Computed values

Within MACE-MPA-0 (machine-learned potential), Ni₃Si (trinickel silicide) (space group #221) is found to have a volume of 10.8 Å3/atom.

Within GW (G0W0 from PBEsol), B1 In1 N2 (space group #115) is found to have a theoretical band gap E_g of 1.68 eV.

Al4PAsSb2 (space group I-42m) was studied in DFT-PBEsol, where its v_t (polycrystal) equals 3.021 km s⁻¹ and its θ_D^el equals 341.2 K.

Within DFT (LDA), anti-CdI2-type Ti2O (space group P-3m1) is found to have a volume of 11.6 Å3/atom.

Within DFT-PBEsol, La1 Zn1 (space group #221) (at 6 GPa) is found to have a bulk modulus B_0 of 76 GPa.

cadmoselite (cadmium selenide) was studied in Stillinger-Weber (force field), where its energy difference ΔE with respect to the zincblende phase equals 0.00 meV atom⁻¹.

Within B3PW91, Ge1 Si2 Sn1 (space group #115) (ε_biax = -1% in the (001) plane) is found to have a theoretical band gap E_g of 1.25 eV.

Nb3Ir (space group Pm-3n) was studied in SevenNet-l3i5 (machine-learned potential), where its volume equals 17.4 Å3/atom. Experimentally, it has a volume of 16.92 Å³/atom (diffraction).